DFT results

| crystal | space group | case | theory | remark | result | expt. |
|---|---|---|---|---|---|---|
| Ge2SiC | P3m1, trigonal | at 16 GPa | GFN1-xTB (tight binding) | - | volume 16.4 Å³ per atom | - |
| SbBN2 | Pmmn, orthorhombic | - | GGA-PBE | - | density of states within about 0.2 eV of the Fermi level 0.280 states/eV per atom | - |
| rock-salt PbTe | Fm-3m | - | WC | - | calculated band gap 0.74 eV | band gap = 0.19 eV (rock salt, 4 K, earlier experiment) |
| Ca2TiMnO6 | P4/mmm, tetragonal | - | GGA-PBE | not the ground state; doubtful | density of states within about 0.2 eV of the Fermi level 0.072 states/eV per atom; spin polarisation near the Fermi level 73.50 % | - |
| PbFe2OS2 | Pmmn, orthorhombic | on the lattice of BaFe2OS2 | SCAN | - | density of states within about 0.4 eV of the Fermi level 0.327 states/eV per atom; spin polarisation near the Fermi level -94.57 %; largest spin moment on one atom 3.479 μB | - |
| Ru2IrNi | Pmm2, orthorhombic | +1.5% uniaxial strain along [100] | PET-OMat-S (machine-learned potential) | - | energy relative to the unstrained cell 3.138 meV/atom; uniaxial stress, positive in tension 4.905 GPa | - |
| ordered Sc0.5In0.25Al0.25N | P2/m, monoclinic | - | LDA | - | lattice constant a 5.307 Å; lattice constant b 3.134 Å; lattice constant c 5.430 Å; density 5.618 g/cm³; mean distance to the nearest neighbour 2.161 Å; β of the conventional cell 109.7 ° | - |
| hexagonal germanium(IV) oxide | - | - | LDA | doubtful | energy relative to the Fd-3m structure -150.5 meV/atom | - |